crystal & space group & method & bandgap E_g (QSGW + vertex) [eV] & E_g^dir (QSGW + vertex) [eV] & measured \\
\hline
half-Heusler yttrium platinum antimonide & - & QSGW with the vertex & 0.61 & 0.61 & band gap 0.16 eV (high-temperature resistivity) \\
PtO2 & Pnma & QSGW with the vertex & 2.56 & 2.56 & PtO2 (P-3m1): band gap 1.3 eV (film, optical) \\
CaBeSiO4 & I-4 & QSGW with the vertex & 9.44 & 9.63 & - \\
LiLaS2 & R-3m & QSGW with the vertex & 3.49 & 4.21 & - \\
Mo3Se2S4 & Cmcm & QSGW with the vertex & 1.39 & 1.49 & - \\
1T-hafnium disulfide & - & QSGW with the vertex & 2.25 & 3.12 & band gap 1.99 eV (1T, CdI2-type, 300 K, optical absorption) \\
orthorhombic germanium selenide & - & QSGW with the vertex & 1.09 & 1.48 & band gap 1.2 eV (optical), smallest direct gap 1.15 eV (single crystal, room-temperature absorption) \\
Ca4BiSbO & I4mm & QSGW with the vertex & 2.16 & 2.40 & - \\